According to DFT-PBEsol, Nb3AsP2 [Cm] (remark: doubtful: the average over energy may be far from the value at the Fermi level itself, and can even change the other way) has a DOS near E_F (about ±0.4 eV) of 0.279 states/eV per atom.
At the PBE+U level, Cu2NiMn3O8 [R-3m] shows a total magnetic moment per atom of 0.79 μB per atom. In the lab, CuNi0.5Mn1.5O4 (alloy, spinel) shows a saturation moment per atom of 0.45 μB (4.2 K).
At the DFT-PBE level, Hf3N2O3 [Cmcm] (+2.25% uniaxial strain along [001]) shows a hole effective mass m_h* harmonically averaged over directions of 0.925 m0, a total energy per atom referenced to zero strain of 5.298 meV atom⁻¹ and a uniaxial stress σ (positive in tension) of 5.425 GPa.
According to DFT (LDA), CuScF2Cl2 [P4mm] (remark: doubtful: it includes the strain energy of another functional's geometry) has a formation energy per atom of -2.36 eV/atom.
At the PBE+D3(BJ) level, ordered In0.75Ga0.25Se [P3m1] (-2% (0001) biaxial strain) shows a cell volume per atom of 27.4 Å3/atom.
At the MACE-MPA-0 (machine-learned potential) level, YScAlN3 [P3m1] shows an arithmetic mean of the Voigt and Reuss shear moduli of 107.6 GPa, a Young's modulus E in the Hill approximation of 269.5 GPa, an elastic stiffness constant C11 of 333.6 GPa, an elastic stiffness constant C12 of 127.0 GPa, an elastic stiffness constant C13 of 81.45 GPa and an elastic stiffness constant C33 of 382.5 GPa.
At the DFT-PBEsol level, Pb2TiZrO6 [P4/mmm] (remark: doubtful) shows an average electron effective mass of 0.75 m0.
According to DFT-PBEsol, RuNiAl2 [P4/mmm] has a unit-cell parameter a of 2.973 Å, a unit-cell edge length c of 5.671 Å, a ρ of 7.080 g/cc, an average distance from each atom to its closest neighbor of 2.535 Å, a minimum first-shell coordination distance d_min of Ru of 2.537 Å and a maximum first-shell Ru–neighbour separation r_max of 2.973 Å.
At the DFT-PBEsol level, PtNiGa2 [P4/mmm] shows a DOS near E_F (about ±0.2 eV) of 0.456 states/eV per atom.
At the DFT-r2SCAN level, YScInN3 [Cm] (+3% shear strain between [001] and [010]) shows a hole effective mass m_h* harmonically averaged over directions of 0.485 m0, a total energy per atom referenced to zero strain of 4.426 meV atom⁻¹ and a shearing stress of 3.633 GPa.
At the DFT-PBE level, ordered Zr0.5Ti0.5O2 [P2_12_12] shows a cell volume per atom of 11.6 Å3/atom.
At the DFT-PBEsol level, Rb4CrPtF12 [R-3m] (remark: doubtful: it includes the strain energy of another functional's geometry) shows a formation energy per atom of -2.47 eV/atom.
At the r2SCAN+D3(BJ)-ATM level, InAl2Sb3 [P1] shows a hole effective mass m_h* harmonically averaged over directions of 0.160 m0.
According to DFT-PBE, PtNiGe2 [Pmc2_1] has a maximum first-shell Pt–neighbour separation r_max of 2.938 Å.
According to rev-vdW-DF2, GeGa4Te7 [P-3m1] has a formation energy per atom of -0.16 eV/atom.
At the r2SCAN+D4 level, InGaCuO4 [R3m] ([11-20] axis strained uniaxially by +0.75%) shows a total magnetic moment per atom of 0.14 μB per atom.
According to DFT (LDA), YAlO3 [R-3c] (under 4 GPa pressure) has a cell volume per atom of 9.6 Å3/atom. As measured, YAlO3 (P63/mmc) at ambient pressure has a volume of 12.34 Å³/atom (diffraction).
At the DFT-PBEsol level, Ag2NiSn [Pm] (+0.75% (001) biaxial strain) shows a DOS near E_F (about ±0.2 eV) of 0.431 states/eV per atom, a total energy per atom referenced to zero strain of 0.708 meV atom⁻¹ and a mean in-plane stress σ_∥ (positive = tensile) of 1.004 GPa.
At the DFT-r2SCAN level, 2H-Si0.5Ge0.5 shows a computed smallest direct gap of 0.779 eV.
At the PBE+U level, Sr3YVO6 [C2/c] shows a total magnetic moment per atom of 0.18 μB per atom.
According to HSE06@PBE, an atomically thin sheet of Ba3ICl5 (keeping the Pb3ICl5 lattice) (remark: doubtful) has an electron affinity χ of 2.82 eV.
At the DFT-PBEsol level, ordered LiTa0.5Nb0.5O3 [R3] (under 3 GPa pressure) (remark: doubtful: the result may have an error that comes from the set-up or the analysis) shows an average electron effective mass of 1.26 m0.
At the rev-vdW-DF2 level, ordered W0.5Mo0.5S1.5Se0.5 [R3m] (-1.5% (0001) biaxial strain) shows an average electron effective mass of 0.55 m0.
At the PBE+D3(BJ) level, BaCl2 [P-62m] shows a ρ of 4.003 g/cc, an average distance from each atom to its closest neighbor of 3.135 Å, a unit-cell parameter a of 8.048 Å, a unit-cell edge length c of 4.620 Å and a shortest distance between barium and a neighbouring atom of 3.039 Å. Experimentally, it has a = 8.113, c = 4.675 Å (hexagonal). Experimentally, BaCl2 (Pnma) has a density of 3.9 g/cm³ (298 K).
At the DFT-PBE level, RuCu2Al [R-3m] shows a computed band gap of 0.00 eV.
According to DFT-PBE, hexagonal perovskite CsMgCl3 (-3% (0001) biaxial strain) has a total energy per atom referenced to zero strain of 7.313 meV atom⁻¹ and a mean in-plane stress σ_∥ (positive = tensile) of -1.151 GPa.
At the DFT-PBE level, Sr2MgReO6 [Fm-3m] shows a DOS near E_F (about ±0.2 eV) of 0.369 states/eV per atom, a spin polarisation near the Fermi level of 75.56 % and a maximum local spin moment of 0.422 μ_B.
At the DFT-PBE level, LaAlS3 [R3m] (under 4.5 GPa pressure) shows a cell volume per atom of 19.8 Å3/atom.
At the Vashishta (force field) level, α-cristobalite SiO2 ([001] axis strained uniaxially by -0.5%) shows a lowest q = 0 optical phonon frequency ν_opt (minus sign if imaginary) of 50.44 cm-1.
According to PET-OMat-S (machine-learned potential), ordered GaP0.25As0.75 [Amm2] (+1.5% (001) biaxial strain) has a lowest q = 0 optical phonon frequency ν_opt (minus sign if imaginary) of 58.55 cm-1.
According to DFT-PBE, Mn2Co4TlGa [R-3m] has a unit-cell parameter a of 4.145 Å, a unit-cell edge length c of 20.64 Å, a ρ of 10.05 g/cc and an average distance from each atom to its closest neighbor of 2.446 Å.
According to SevenNet-0 (machine-learned potential), SrGdCu10 [P6/mmm] has a cell volume per atom of 15.6 Å3/atom.